Calculations on Sn$_6$SiGeO$_{16}$ (space group Pmmm) with LDA yield a formation energy of -2.14 eV/atom.
Calculations on Ga4Te2SeS (space group P3m1) with PBE+D3(BJ) yield a formation energy of -0.43 eV/atom.
Calculations on K2BiSbTe4 (space group C2/m) with PBEsol yield a formation energy of -0.55 eV/atom.
Calculations on KTl$_2$Li$_3$I$_3$Br$_3$ (space group Cm) with PBE (remark: doubtful: it includes the strain energy of another functional's geometry) yield a formation energy of -1.24 eV/atom.
Calculations on Lu4ScGaAl2O12 (space group R3) with PBE (remark: doubtful: it includes the strain energy of another functional's geometry) yield a formation energy of -3.06 eV/atom.
With PET-OMat-S+D3(BJ) (machine-learned potential), we obtain for Sb$_4$S$_3$Te$_3$ (space group Cm) a formation energy of -0.20 eV/atom.
With LDA, we obtain for ZrVC2 (space group R-3m) (remark: doubtful: it includes the strain energy of another functional's geometry) a formation energy of -0.61 eV/atom.
Calculations on Si$_2$CGe (space group Pmn2$_1$) with r2SCAN (remark: doubtful: it includes the strain energy of another functional's geometry) yield a formation energy of 0.27 eV/atom.
Calculations on AuCuSb$_2$ (space group P$\bar{3}$m1) with PET-OMAD-S (machine-learned potential) yield a formation energy of -0.04 eV/atom.
Calculations on WTiC$_2$ (space group R$\bar{3}$m) with PET-OMAD-S (machine-learned potential) yield a formation energy of -0.51 eV/atom.
With PBE, we obtain for CsSbWO$_6$ (space group Imma) (remark: doubtful: it includes the strain energy of another functional's geometry) a formation energy of -1.90 eV/atom.
With PBE, we obtain for WPtPd (space group Imm2) (remark: doubtful: it includes the strain energy of another functional's geometry) a formation energy of -0.22 eV/atom.
Calculations on defect stannite zinc thiogallate with PBEsol yield a formation energy of -0.75 eV/atom.
Calculations on ScZnAlO4 (space group R3m) with SevenNet-l3i5 (machine-learned potential) yield a formation energy of -2.74 eV/atom.
With rev-vdW-DF2, we obtain for ScGe$_2$SbSe$_5$ (space group P3m1) a formation energy of -0.67 eV/atom.
With rev-vdW-DF2, we obtain for Ti$_2$MoWS$_8$ (space group Pm) a formation energy of -1.15 eV/atom.
With PBE, we obtain for ZrCl4 (space group P2/c) (remark: doubtful: it includes the strain energy of another functional's geometry) a formation energy of -1.88 eV/atom. As measured, it has a formation enthalpy of -982.6 kJ/mol (298 K).
With MS2, we obtain for Sc$_3$Al (space group Pm$\bar{3}$m) (remark: doubtful: it includes the strain energy of another functional's geometry) a formation energy of -0.24 eV/atom.
Calculations on Y$_2$ScGaN$_4$ (space group Cm) with MACE-MPA-0 (machine-learned potential) yield a formation energy of -1.27 eV/atom.
Calculations on TiNbAlC (space group P$\bar{6}$m2) with PET-OMAD-S (machine-learned potential) yield a formation energy of -0.69 eV/atom.
With PBE, we obtain for YScTa$_2$O$_8$ (space group P2) (remark: doubtful: it includes the strain energy of another functional's geometry) a formation energy of -3.28 eV/atom.
With LDA, we obtain for aluminum phosphate (AlPO$_4$) (space group P2$_1$) (remark: doubtful: it includes the strain energy of another functional's geometry) a formation energy of -2.98 eV/atom. Experiment gives AlPO4 (P3221) a formation enthalpy of -1734 kJ/mol (298.15 K, HF solution calorimetry of Juza et al.).
Calculations on LuNaSSe (space group I41md) with MACE-MPA-0 (machine-learned potential) yield a formation energy of -1.71 eV/atom.
With PBE+D3(BJ), we obtain for hafnium disulfide (HfS$_2$) (space group P6$_3$/mmc) a formation energy of -1.48 eV/atom.